Simulation summary

Task: estimate the r²SCAN result for LuTaP2 (space group P63/mmc).
Answer: atomic volume 18.4 Å^3/atom

Task: estimate the HSE06 result for Pb12Bi2Se15 (space group I4/m).
Answer: calculated band-gap energy 0.89 eV

Experimentally, Fe2TeO6 (P42/mnm) has a volume of 10.69 Å³/atom (diffraction).
Task: estimate the r2SCAN+U result for trirutile iron tellurate.
Answer: atomic volume 10.8 Å^3/atom

Task: estimate the r2SCAN+rVV10 result for As₂Pd₃Se₈ (space group P3̄m1, No. 164).
Answer: net spin moment 0.00 Bohr magnetons per atom

Task: estimate the r2SCAN+U result for MgNiO₃ (space group R3̄, No. 148).
Answer: density ρ 4.68 g/cm^3

Q: What does r²SCAN give for CF₇N (space group Cm, No. 8)?
A: The ΔH_f is -1.34 eV/atom.

Task: estimate the r2SCAN+rVV10 result for the (301) surface of ClF (chlorine monofluoride) (space group I4mm, No. 107) (remark: perhaps lowered by a distortion).
Answer: E_surf 0.03 J/m^2

Q: What does r²SCAN give for HfKN₃ORbTa (space group R3m, No. 160)?
A: The ΔH_f is -1.53 eV/atom.

Task: estimate the r2SCAN+rVV10 result for Ba2BiCdO6 (space group R-3).
Answer: net spin moment 0.00 Bohr magnetons per atom

Task: estimate the r2SCAN+rVV10 result for the (301) surface of tetragonal TlS (space group I4/mcm).
Answer: E_surf 0.41 J/m^2

Q: What does Boltzmann equation in PET-MAD, on a structure that the potential relaxed and DFT didn't, with Ti's mass set to 91.2 give for GeRu₂Ti (space group Fm3̄m, No. 225) (temperature: 300, mass of: Ti, mass: 91.2)?
A: The direction-averaged lattice thermal conductivity κ_lat at 300 K from the phonon BTE with a machine learning potential and one element's atomic mass altered is 33.67 W/mK, the largest eigenvalue of the κ_l tensor at 300 K (Peierls–Boltzmann equation, machine-learned force field, mass of one species rescaled) is 33.67 W/mK, the lattice thermal conductivity along the least conductive direction at 300 K (BTE, machine-learned potential, atomic mass of one element changed) is 33.67 W/mK, the lattice thermal conductivity anisotropy ratio κ_max/κ_min at 300 K (BTE, machine-learned potential, one element's mass changed) is 1.00, the mean lattice thermal conductivity κ_l at 300 K from Boltzmann transport using an ML potential, with all elements monoisotopic and one assigned a different mass is 43.95 W/mK and the average fractional linewidth Γ/ω at T = 300 K from the ML-potential phonon BTE with a fictitious mass for one atomic species is 0.26 %.

Q: What does r²SCAN give for ordered W₀.₇₅Mo₀.₂₅ (100) (space group Pm3̄n, No. 223)?
A: The E_surf is 3.48 J/m^2.

Task: estimate the r2SCAN, with a core hole result for Au₂BaO₂ (space group I4₁/amd, No. 141).
Answer: average O 1s binding energy (core-hole method) 529.32 eV and maximum O 1s BE difference between sites 0.00 eV

Task: estimate the r2SCAN+rVV10 result for the (111̄) surface of NbO₂ (niobium dioxide) (space group P2₁/c, No. 14).
Answer: E_surf 1.37 J/m^2

Task: estimate the r2SCAN+rVV10 result for ordered Hg₀.₂₅Cd₀.₇₅Te (space group P4̄3m, No. 215) (temperature: 300).
Answer: c-axis lattice thermal conductivity at 300 K from the Boltzmann transport equation with r2SCAN 1.22 W/mK

Task: estimate the Meep, on r2SCAN with the gap of HSE06 result for Ca₂H₄Pd (space group Pnma, No. 62).
Answer: wire-grid polarisation extinction ratio for 193 nm light 16.9 dB and transmission of the wire grid at 193 nm 29 %